{"compound": "PtCu₂Ga₂", "space_group": "R3m, No. 160", "method": "PET-OMat-S (machine-learned potential)", "incompressibility [GPa]": 116}
{"compound": "Cu₂PbO₂", "space_group": "C2/c, No. 15", "system": "biaxially strained by -2.25% in the (010) plane, cell otherwise fixed", "method": "DFT (LDA)", "remark": "doubtful: the gap is so narrow that the bands may be inverted", "directional harmonic mean hole mass ⟨1/m_h*⟩⁻¹ [m0]": 1.232}
{"compound": "Sr₂RuSnO₆", "space_group": "I4/m, No. 87", "system": "+1.6% [001] uniaxial strain", "method": "DFT-PBEsol", "N(E) within ~0.2 eV of E_F [states/eV per atom]": 0.510, "spin polarisation near the Fermi level [%]": -99.61, "largest atomic spin magnetic moment [μ_B]": 1.379, "strain energy E_s [meV per atom]": 2.221, "uniaxial stress (tension positive) [GPa]": 3.521}
{"compound": "CuAlSiSe₄", "space_group": "I4̄, No. 82", "system": "ε_biax = +1.5% in the (001) plane", "method": "DFT-PBE", "lowest optical phonon frequency at Γ (imaginary shown as negative) [cm^-1]": 70.60}
{"compound": "L12 PtCu₃", "system": "under 5 GPa", "method": "DFT-PBE", "a-axis lattice constant [Å]": 3.695, "volumetric mass density [g/cc]": 12.70, "average nearest-neighbor distance [Å]": 2.613, "shortest Pt–neighbor distance in the first coordination shell [Å]": 2.613, "longest Pt bond length in the first coordination shell [Å]": 2.613, "volumetric strain [%]": -2.747, "observed": "PtCu3 (ordered Cu3Au type, Pm-3m) at ambient pressure: a = 3.682 Å"}
{"compound": "δ-H₃AlO₃", "system": "ε_biax = -1% in the (001) plane", "method": "DFT (LDA)", "calculated E_g [eV]": 5.79}
{"compound": "ordered Ge₀.₅Si₀.₅O₂", "space_group": "Pc, No. 7", "system": "+1.5% [010] uniaxial strain", "method": "DFT-PBEsol", "effective mass of electrons [m0]": 0.61}
{"compound": "PbHgSe₂", "system": "2D form, under an in-plane biaxial strain of +1.5%", "method": "DFT (LDA)", "remark": "doubtful: the gap is so narrow that the bands may be inverted", "effective mass of electrons [m0]": 0.04}
{"compound": "ordered GeS₀.₂₅Se₀.₇₅", "space_group": "Pm, No. 6", "method": "rSCAN", "calculated E_g [eV]": 0.93, "observed": "GeS0.25Se0.75 (alloy, Pnma): band gap = 1.27 eV (nanostructure, diffuse reflectance)"}
{"compound": "InAl₅N₆", "space_group": "R32, No. 155", "method": "PBE0", "calculated direct gap E_g,dir [eV]": 4.062}
{"compound": "InB₃P₂Sb₂", "space_group": "Pm, No. 6", "method": "PBE+D3", "N(E) within ~0.2 eV of E_F [states/eV per atom]": 0.292}
{"compound": "Hf4CNS2", "space_group": "P312", "method": "vdW-DF", "remark": "doubtful: it includes the strain energy of another functional's geometry", "energy per atom referenced to the P3̄m1 atomic arrangement [meV per atom]": -13.22}
{"compound": "titanium dioxide", "space_group": "I4/m, No. 87", "method": "DFT (r2SCAN)", "calculated direct gap E_g,dir [eV]": 2.732, "observed": "TiO2 (anatase, I41/amd): smallest direct gap = 3.5 eV"}
{"compound": "TiGeO₄", "space_group": "Cmmm, No. 65", "system": "ε_biax = +0.5% in the (010) plane", "method": "DFT-PBEsol", "atomic volume [Å³/atom]": 10.0}
{"compound": "AgAl", "space_group": "P-6m2", "system": "-1% biaxial strain in the (0001) plane", "method": "DFT-PBEsol", "calculated E_g [eV]": 0.00}
{"compound": "ordered CsCl₀.₅Br₀.₅", "space_group": "P4/mmm, No. 123", "system": "biaxially strained by +3% in the (001) plane, cell otherwise fixed", "method": "DFT (r2SCAN)", "directional harmonic mean hole mass ⟨1/m_h*⟩⁻¹ [m0]": 1.261, "strain energy E_s [meV per atom]": 7.481, "mean in-plane stress σ_∥ (positive = tensile) [GPa]": 1.107}
{"compound": "YScAlN3", "space_group": "C2/m", "system": "at 1.5 GPa", "method": "DFT (LDA)", "calculated E_g [eV]": 0.28}
{"compound": "Sr2ScNbO6", "space_group": "Pmm2", "method": "rSCAN", "remark": "doubtful", "directional harmonic mean hole mass ⟨1/m_h*⟩⁻¹ [m0]": 1.488}
{"compound": "GaAlPSb", "space_group": "P3m1", "method": "hybrid DFT (HSE06)", "calculated E_g [eV]": 0.80}
{"compound": "gold", "space_group": "Fm3̄m, No. 225", "method": "DFT-PBE", "elastic constant C44 [GPa]": 26.40, "ν (Hill average)": 0.437, "speed of sound (longitudinal, polycrystalline) [km/s]": 3.013, "transverse acoustic velocity v_T in polycrystalline form [km/s]": 1.007, "Debye temperature from elastic constants [K]": 130.3, "observed": "C44 = 42 GPa (fcc, 298 K), Poisson's ratio = 0.44 (annealed), longitudinal speed of sound = 3240 m/s, or 3.24 km/s (293 K, hard-drawn), transverse speed of sound = 1.2 km/s (approximate), Debye temperature = 165 K (compiled low-temperature limit)"}
{"compound": "manganese orthotellurate", "space_group": "R3̄, No. 148", "method": "DFT-PBEsol", "atomic volume [Å³/atom]": 12.0, "observed": "volume = 12.11 Å³/atom (293 K, diffraction)"}
{"compound": "Pb₂CdCl₆", "space_group": "I4/mmm, No. 139", "method": "DFT-PBE", "formation energy per atom [eV per atom]": -0.98}
{"compound": "zinc-blende tin carbide", "system": "under 12 GPa", "method": "revPBE+SOC", "calculated E_g [eV]": 1.03}
{"compound": "SnGeSi₄", "space_group": "P3m1, No. 156", "system": "+0.75% [11̄00] uniaxial strain", "method": "MACE-MPA-0 (machine-learned potential)", "remark": "without LO-TO splitting", "highest-frequency Γ mode without LO–TO splitting [cm^-1]": 395}
{"compound": "ordered Mg₀.₂₅Cd₀.₇₅S₀.₅Se₀.₅", "space_group": "Amm2, No. 38", "system": "ε_biax = -2.4% in the (010) plane", "method": "DFT-PBEsol", "atomic volume [Å³/atom]": 25.2}
{"compound": "Li₂CoMn₃O₈", "space_group": "C2/m, No. 12", "method": "PBE+U", "largest atomic spin magnetic moment [μ_B]": 3.870}
{"compound": "zinc phosphide", "space_group": "Pn3̄m, No. 224", "system": "under 4 GPa", "method": "DFT (r2SCAN)", "N(E) within ~0.2 eV of E_F [states/eV per atom]": 0.082}
{"compound": "antimony(III) oxide", "space_group": "Fdd2, No. 43", "method": "HSEsol", "calculated E_g [eV]": 3.75, "observed": "Sb2O3 (phase not stated): band gap = 4.2 eV"}
{"compound": "Hf3N4", "space_group": "I-43d", "system": "+2.4% biaxial strain in the (001) plane, other dimensions held", "method": "DFT-PBEsol", "average nearest-neighbor distance [Å]": 2.064, "shortest N–neighbor distance in the first coordination shell [Å]": 2.064, "longest N bond length in the first coordination shell [Å]": 2.073}
{"compound": "HfSiC₂", "space_group": "R3m, No. 160", "method": "SevenNet-l3i5 (machine-learned potential)", "remark": "doubtful: the cell is unstable against strain in DFT", "G_Hill [GPa]": 59.91, "Hill Young's modulus E_H [GPa]": 160.4, "elastic constant C11 [GPa]": 282.4, "elastic constant C12 [GPa]": 116.7, "elastic constant C13 [GPa]": 98.23, "elastic constant C33 [GPa]": 305.4}
{"compound": "ordered Mg₀.₄Zn₀.₆S₀.₈Se₀.₂", "space_group": "R3m, No. 160", "system": "+4.5% [112̄0] uniaxial strain", "method": "PET-OMat-S (machine-learned potential)", "atomic volume [Å³/atom]": 22.4}
{"compound": "CaMn₂As₂O₈", "space_group": "R3̄, No. 148", "method": "PBE+U", "net magnetization [Bohr magnetons per atom]": 0.00}